DFT results

Mg3Sn (Pm-3m), (111) surface, 5.1 Å film
functional: PBEsol
WF: 3.78 eV

cubic In₃GaP₄ (#215)
functional: GW (G0W0 from PBEsol)
calculated band gap: 1.33 eV
lab value: In0.75Ga0.25P (P63mc): band gap 1.6 eV (nanostructure, 10 K, photoluminescence assigned to band-to-band emission)

cubic Mg₂OsH₆ (111) surface (#225), 3.8 Å slab
functional: SCAN
calculated band gap: 4.23 eV

tetragonal CuSnO₂ (#99)
functional: PBE+D3(BJ)
E_f: -0.78 eV/atom

orthorhombic LiMnVO₄ (#63)
functional: HSEsol
remark: not the ground state
largest local magnetic moment (spin contribution): 4.062 μ_B

Al3PAs2 (Imm2), Sn substituting for Al (next to 2 As and 2 P), 1 in 15
functional: rSCAN
calculated widest band gap in the vicinity of the Fermi level: 1.752 eV
calculated E_LUMO − E_HOMO: 0.000 eV

ilmenite zinc metastannate (0001) surface, 14.0 Å slab
functional: PET-OMAD-S (machine-learned potential)
E_surf: 0.46 J/m^2

trigonal Cd₅MgS₅Se (10-10) surface (#157), 12.4 Å slab
functional: r2SCAN
average nearest-neighbor distance: 2.486 Å
slab thickness between the outermost nuclei: 10.80 Å
shortest interatomic contact: 2.420 Å

monoclinic Pb₅S₄Se (100) surface (#12), 18.5 Å slab
functional: PW91
remark: doubtful: it includes the strain energy of another functional's geometry
E_surf: 0.39 J/m^2

monoclinic C₂Si₃ (#8)
functional: AM05
DOS near E_F (about ±0.4 eV): 0.206 states/eV per atom

tetragonal Cu₂CdSiSe₄ (#82), In(Cd), substitution level 1/4
functional: PBEsol
energy of substitution: 0.98 eV

gamma-gallium selenide, two-dimensional crystal, number of layers: 3
functional: r2SCAN+D3(BJ)
remark: doubtful
ionization energy: 5.59 eV
lab value: GaSe (phase not stated): ionisation energy 5.4 eV